Computed values

Al1 Ga1 In1 N3 in #156 / DFT-PBEsol (remark: doubtful) / mean electronic dielectric constant ε∞ 6.492
ordered GaP₀.₅As₀.₅ in #31, +2% biaxial strain in (001), no Poisson relaxation / DFT-r2SCAN (remark: doubtful) / mean electronic dielectric constant ε∞ 10.80 / zero-frequency electronic refractive index (directional average) 3.286
Cl8 Li6 Mg1 in #225 / PBE+D4 / mean electronic dielectric constant ε∞ 3.024 / zero-frequency electronic refractive index (directional average) 1.739 / extraordinary minus ordinary refractive index 0.000
ordered In₀.₅Al₀.₅N in #156 / DFT-PBE (remark: doubtful) / mean electronic dielectric constant ε∞ 6.534
wurtzite ZnO in P63mc, -1% uniaxial strain along [0001] / DFT-PBE (remark: doubtful) / mean electronic dielectric constant ε∞ 5.495 [experiment: unstrained ZnO (wurtzite, P63mc): electronic permittivity 3.74]
As1 Nb1 O4 in #65 / DFT-PBEsol (remark: doubtful) / mean electronic dielectric constant ε∞ 15.71
ordered Al₀.₇₅In₀.₂₅As in #215, +1% [110] uniaxial strain, lateral dimensions fixed / DFT-PBE (remark: doubtful) / mean electronic dielectric constant ε∞ 10.98 / zero-frequency electronic refractive index (directional average) 3.314
sellaite (MgF₂) / PBE+D3(BJ) / mean electronic dielectric constant ε∞ 2.010 / zero-frequency electronic refractive index (directional average) 1.418 / extraordinary minus ordinary refractive index 0.014 [experiment: electronic permittivity 1.9 (rutile), refractive index 1.39 (at 633 nm), size of the birefringence 0.012 (single crystal, at 589.3 nm)]
I1 Mg1 P1 Zn1 in #156, pressure: 4 GPa / DFT-PBEsol (remark: doubtful) / mean electronic dielectric constant ε∞ 6.866 / zero-frequency electronic refractive index (directional average) 2.620
TiO₂-II / DFT (LDA) / mean electronic dielectric constant ε∞ 7.531 / zero-frequency electronic refractive index (directional average) 2.744 [experiment: TiO2 (anatase, I41/amd): refractive index 2.55 (powder); TiO2 (rutile, P42/mnm): electronic permittivity 7 (single crystal, direction not clearly stated)]
MgS2 in R-3m, started as R-3m / revPBE+D4 (remark: doubtful) / mean electronic dielectric constant ε∞ 6.101 / zero-frequency electronic refractive index (directional average) 2.470
rock-salt LiCl in Fm-3m / DFT-PBEsol / mean electronic dielectric constant ε∞ 3.069 / zero-frequency electronic refractive index (directional average) 1.752 / extraordinary minus ordinary refractive index 0.000 [experiment: electronic permittivity 2.78, refractive index 1.662 (NaCl type, at 589 nm, 291 K)]
Br1 Ge1 I2 Tl1 in #8 / DFT-PBEsol (remark: doubtful) / mean electronic dielectric constant ε∞ 6.426 / zero-frequency electronic refractive index (directional average) 2.535
Ag2HgI4 in I-4, +2.4% biaxial strain in the (001) plane, other dimensions held / DFT-PBEsol (remark: doubtful) / mean electronic dielectric constant ε∞ 5.786 / zero-frequency electronic refractive index (directional average) 2.405
Ca1 H2 O2 in #164 / PBEsol+D3(BJ) / mean electronic dielectric constant ε∞ 2.775 / zero-frequency electronic refractive index (directional average) 1.666 / extraordinary minus ordinary refractive index -0.073 [experiment: refractive index 1.574 (at 589 nm), size of the birefringence 0.029 (portlandite, optically negative)]
B1 MgTe / DFT-PBEsol / mean electronic dielectric constant ε∞ 9.119
zinc-blende BP in #216 / DFT-PBEsol / mean electronic dielectric constant ε∞ 9.308 / zero-frequency electronic refractive index (directional average) 3.051 / extraordinary minus ordinary refractive index 0.000 [experiment: electronic permittivity 7.8 (300 K), refractive index 3.1 (zincblende, 300 K)]
wurtzite CdS in #186, +1.5% biaxial strain in (0001), no Poisson relaxation / DFT-PBE (remark: doubtful) / mean electronic dielectric constant ε∞ 6.273 / zero-frequency electronic refractive index (directional average) 2.505 [experiment: unstrained CdS (P63mc): electronic permittivity 5.27 (298 K), refractive index 2.5 (visible spectrum)]
Hg1 Na4 Sb2 in #166 / DFT-r2SCAN (remark: doubtful) / mean electronic dielectric constant ε∞ 6.274 / zero-frequency electronic refractive index (directional average) 2.505
ordered Mg₀.₅Cd₀.₅Te in #156 / DFT-PBE (remark: doubtful) / mean electronic dielectric constant ε∞ 6.819 / zero-frequency electronic refractive index (directional average) 2.611
ordered Ga₀.₅Al₀.₅P in #31, (001) biaxial strain, ε = +3% / DFT-PBEsol (remark: doubtful) / mean electronic dielectric constant ε∞ 9.622 / zero-frequency electronic refractive index (directional average) 3.102
elpasolite Cs₂LiLaI₆ / DFT-PBEsol / mean electronic dielectric constant ε∞ 3.950 / zero-frequency electronic refractive index (directional average) 1.988 / extraordinary minus ordinary refractive index 0.000
ordered Cd₀.₅Zn₀.₅Se in #160 / DFT-PBEsol (remark: doubtful) / mean electronic dielectric constant ε∞ 8.180 / zero-frequency electronic refractive index (directional average) 2.860
Be3 Hg1 S3 Se1 in #156 / DFT-PBEsol (remark: doubtful) / mean electronic dielectric constant ε∞ 6.649 / zero-frequency electronic refractive index (directional average) 2.579
Al2 In1 P3 in #25, (010) biaxial strain, ε = -3.6% / DFT-PBE (remark: doubtful) / mean electronic dielectric constant ε∞ 8.984 / zero-frequency electronic refractive index (directional average) 2.997
ordered Sc₀.₂₅In₀.₅Ga₀.₂₅N in #156, pressure: 5 GPa / DFT-PBE (remark: doubtful) / mean electronic dielectric constant ε∞ 7.292 / zero-frequency electronic refractive index (directional average) 2.700
Ba2 Hf1 O4 in #139 / DFT-PBEsol / mean electronic dielectric constant ε∞ 4.456 / zero-frequency electronic refractive index (directional average) 2.111 / extraordinary minus ordinary refractive index 0.026
zinc-blende AlN, uniaxial strain ε = -2% along [001] / DFT-PBEsol / mean electronic dielectric constant ε∞ 4.631 / zero-frequency electronic refractive index (directional average) 2.152 / extraordinary minus ordinary refractive index 0.006 [experiment: unstrained AlN (P63mc): refractive index 2.15 (at 413.3 nm); unstrained AlN (zinc blende, F-43m): electronic permittivity 4.2]
alpha-LiAlO2 in R-3m, -1.2% biaxial strain in the (0001) plane / DFT-r2SCAN / mean electronic dielectric constant ε∞ 2.905
cubic BAs in #216 / DFT-PBE / mean electronic dielectric constant ε∞ 9.860 / zero-frequency electronic refractive index (directional average) 3.140 / extraordinary minus ordinary refractive index 0.000 [experiment: refractive index 3.29 (at 657 nm, Fabry-Perot interference)]
ordered Ga₀.₅Al₀.₅As in #160, -2.4% biaxial strain in (0001), no Poisson relaxation / DFT-PBEsol (remark: doubtful) / mean electronic dielectric constant ε∞ 11.09 / zero-frequency electronic refractive index (directional average) 3.330
Ca1 P2 Zn2 in #164, (112̄0) biaxial strain, ε = +0.75% / DFT-PBEsol (remark: doubtful) / mean electronic dielectric constant ε∞ 11.38 / zero-frequency electronic refractive index (directional average) 3.374